First-principles data

TlAl₇Cr₇SnSb₈O₄₈ (C2) | r2SCAN+U | volume per atom: 10.3 A^3/atom
Mg₃ZnTe₄ (P4̄3m) | r2SCAN+rVV10 | volume per atom: 32.1 A^3/atom
TlTaN₂ (Pbca), no spin | r2SCAN | volume per atom: 18.5 A^3/atom
LuTa₅C₆ (C2/m) | r2SCAN | volume per atom: 11.5 A^3/atom
AlBF6 (Fm-3m) | r2SCAN | volume per atom: 9.8 A^3/atom
MgZn₄S₅ (Pmn2₁) | r2SCAN | volume per atom: 19.5 A^3/atom
Y₅N₃Te₃ (Cmcm) | r2SCAN | volume per atom: 27.5 A^3/atom
TiO₂ (I4/m) | PBEsol | volume per atom: 11.4 A^3/atom; vs measured: TiO2 (P42/mnm): volume 10.41 Å³/atom (diffraction)
KYTe₂ (R3̄m) | r2SCAN+rVV10 | volume per atom: 35.0 A^3/atom
In4As3P (P-43m) | r2SCAN | volume per atom: 27.7 A^3/atom
NaBa₄Lu₂ScH₆O₆ (P4nc) | r2SCAN | volume per atom: 15.7 A^3/atom
NaGaTe2 (I-42d) | r2SCAN | volume per atom: 33.9 A^3/atom